formula, space group, case, functional, remark, volume [Å³ per atom], measured
CdZn4SSe4, I-4m2, -, GAM, -, 25, -
vanadium digermanide, "P6222, no. 180", -, HISS, -, 14, -
barium manganese arsenide, "I4/mmm, no. 139", -2% biaxial strain in the (100) plane, MACE-MPA-0 (machine-learned potential), -, 20, -
Sn7S2Se2Te3, "R-3m, no. 166", -, MACE-MPA-0 (machine-learned potential), -, 29, -
ZnWN2, "P63mc, no. 186", at 10 GPa, mBEEF, -, 10, -
Sc3AlO, "Pm-3m, no. 221", -, r2SCAN meta-GGA, -, 17, -
Hg2MgTe3, "I4/mmm, no. 139", -, r²SCAN+D3(BJ), -, 27, -
ordered Sn0.5Si3.5C, "Cm, no. 8", +0.8% biaxial strain in the (001) plane, r2SCAN meta-GGA, -, 17, -
A15 Ta3Au, -, +1.2% uniaxial strain along [110], CHGNet 0.3.0 (machine-learned potential), -, 18, unstrained Ta3Au (Pm-3n): volume 17.78 Å³/atom (diffraction)
TaTiVSnS8, P2/m, -, rev-vdW-DF2, -, 20, -
Ni4AgPdSn8, "C2/m, no. 12", -1% biaxial strain in the (001) plane, r2SCAN meta-GGA, -, 19, -
C17H15NO4, "P1, no. 1", -, BEEF-vdW, doubtful: the cell isn't fully relaxed, 10, "volume 10.02 Å³/atom (293 K, diffraction)"
C5N4, "R3c, no. 161", -, HSE06+D3(BJ), -, 14, -
Fe3SnTe2, P63/mmc, -, r²SCAN+rVV10, -, 21, -
TiAu4, "I4/m, no. 87", +1% uniaxial strain along [100], PET-OMAD-S (machine-learned potential), -, 16, -
CdMg5Te6, "P3m1, no. 156", -, HSEsol, -, 33, -
MnFe2PdCo2, "P4mm, no. 99", -, rVV10, -, 13, -
FeNiAs, P-62m, spins parallel, DFT (PBEsol), -, 12, -
CsPdC2N2Br, "I4/mmm, no. 139", at 2 GPa, DFT (PBEsol), -, 22, -
Co2Ga2Ge, P-3m1, -, N12, -, 13, -
Y4PdAu2Zn, "R-3m, no. 166", +1% uniaxial strain along [11-20], PET-OMat-S (machine-learned potential), -, 23, -
Ti2V2CN3, "Cmmm, no. 65", +2.4% uniaxial strain along [001], GFN1-xTB (tight binding), -, 8, -
Fe2Pt3Pd7, C2/m, -, HSE06 hybrid DFT, -, 15, -
K2HgSnS2Te2, "Fmm2, no. 42", -, DFT (PBEsol), -, 36, -
Ni8Sb2P, "C2/m, no. 12", -, HSE06 hybrid DFT, -, 12, -
VAg2, "C2/m, no. 12", -, PET-OMat-S (machine-learned potential), -, 17, -
SnSiGe2, Amm2, -, PET-OMat-S (machine-learned potential), -, 26, -
IrAsTe, "Pca21, no. 29", -2.25% uniaxial strain along [010], HSE06 hybrid DFT, -, 19, -
C8H2F4S4, C2/m, at 4.5 GPa, r²SCAN+D3(BJ), -, 13, -
Al6BAs7, "R3m, no. 160", -, DFT (PBEsol), -, 22, -
C14H14Cl2N2OZn, "P-1, no. 2", -, HSE06+D3(BJ), doubtful: the cell isn't fully relaxed, 11, "volume 11.29 Å³/atom (293 K, diffraction)"
CrV2WN4, P-6m2, -, SOGGA, -, 9, -